As measured, Y2O3 (Ia-3) has a formation enthalpy of -1906.7 kJ/mol.
Task: estimate the TPSS result for rhombohedral Y₂O₃ [R3̄c] (remark: doubtful: it includes the strain energy of another functional's geometry).
Answer: heat of formation -3.6 eV per atom

In experiments on LuBr3 (R-3), the density is 5.17 g/cm³ (given as specific gravity).
Task: estimate the r2SCAN+D3(BJ) result for LuBr3 [P63/m].
Answer: lattice parameter a 8.959 Å, lattice parameter c 3.701 Å, theoretical density 5.353 g cm⁻³ and mean nearest-neighbour distance 2.779 Å

Q: What does r²SCAN give for rhombohedral ordered Sn₀.₆Si₀.₄ [R3̄m] (under 2 GPa pressure)?
A: The volume is 28 Å3/atom.

Task: estimate the r²SCAN result for CoIn2S4 [I-4].
Answer: net magnetization 0.4 Bohr magnetons per atom

Task: estimate the BEEF-vdW result for orthorhombic TaRuNiPt [Pmmm].
Answer: volume 15 Å3/atom

Q: What does r²SCAN give for VRuPd2 [P4/mmm]?
A: The calculated electronic band gap is 0.0 eV.

Task: estimate the TM result for orthorhombic ZrNb₃FeN₅ [Imm2].
Answer: D(E) averaged from about 0.2 eV below to about 0.2 eV above EF 0.359 states/eV per atom, spin polarization near the Fermi level -16.45 % and max. atomic spin moment ms 2.642 μB

Task: estimate the N12-SX result for rhombohedral LaClAt₂ [R3m].
Answer: me* 0.68 m_0

Q: What does PBEsol give for tetragonal PbAgTeF [P4/nmm]?
A: The theoretical density is 8.812 g cm⁻³, the mean nearest-neighbour distance is 2.713 Å, the lattice parameter a is 4.219 Å, the lattice parameter c is 9.777 Å and the average nearest-neighbor distance at the 4-coordinate Pb site is 2.559 Å.

Task: estimate the r²SCAN result for SrC6 [Pm-3m] (remark: doubtful).
Answer: D(E) averaged from about 0.2 eV below to about 0.2 eV above EF 0.440 states/eV per atom

Experimentally, CaTa2O6 (Pnma) has a volume of 12.41 Å³/atom (diffraction).
Q: What does MACE-MPA-0 (machine-learned potential) give for monoclinic CaTa₂O₆ [C2/m]?
A: The volume is 14 Å3/atom.

Task: estimate the optB88-vdW result for ScZrP2 [R-3m] (-2.4% uniaxial strain along [0001]).
Answer: calculated electronic band gap 0.0 eV

Task: estimate the PET-OMAD-S+D3(BJ) (machine-learned potential) result for monoclinic C₇H₃IN₄ [P2₁] (under 3 GPa pressure).
Answer: frequency of the lowest Γ-point optical mode (negative values denote imaginary frequencies) -91.82 cm⁻¹

Task: estimate the r²SCAN result for orthorhombic CaYAg₂Ga₄ [Amm2].
Answer: D(E) averaged from about 0.2 eV below to about 0.2 eV above EF 0.298 states/eV per atom

Q: What does r²SCAN give for Pb3ZrHf2O9 [Cm] (on the lattice of Pb3ZrTi2O9)?
A: The mean nearest-neighbour distance is 2.079 Å and the Hf-site bond distance averaged over the first neighbor shell is 2.025 Å.

Task: estimate the PBEsol result for rhombohedral Pb₃SnZnTe₅ [R3m].
Answer: volume 31 Å3/atom

Q: What does r²SCAN give for Fe2AgGa3 [P4/mmm]?
A: The net magnetization is 0.6 Bohr magnetons per atom.

Task: estimate the r²SCAN result for ZrTaPt8 [Cmmm].
Answer: heat of formation -0.4 eV per atom

Task: estimate the N12 result for tetragonal MnFePt₂Ni₄ [P4̄m2].
Answer: D(E) averaged from about 0.4 eV below to about 0.4 eV above EF 1.322 states/eV per atom, spin polarization near the Fermi level -14.21 % and max. atomic spin moment ms 3.219 μB

Task: estimate the HSE06 result for Fe3Co3Ni4 [P3m1] (remark: doubtful: it includes the strain energy of another functional's geometry).
Answer: heat of formation 0.0 eV per atom

Task: estimate the HSE12 result for tetragonal VRe₇ [P4/mmm] (remark: without LO-TO splitting).
Answer: highest optical phonon frequency at Γ 270 cm⁻¹

Task: estimate the HSE06 result for rhombohedral ordered Ga₀.₅Al₀.₅P₀.₇₅Sb₀.₂₅ [R3m].
Answer: calculated minimum direct energy gap 0.835 eV

Task: estimate the WC result for tetragonal Au₅AgP [P4/mmm] (remark: doubtful: it includes the strain energy of another functional's geometry).
Answer: heat of formation 0.1 eV per atom

Task: estimate the PBEsol+D3 result for a sheet of SnGeS4.
Answer: IP 6.5 eV